First-principles data

BaTeO3 (space group P21/m) was studied in hybrid DFT (HSE06), where its computed band gap equals 3.9 eV. In the lab, it shows an optical gap of 3.8 eV (from a Tauc plot for direct transitions, at an unstated temperature, by diffuse reflectance, on a powder).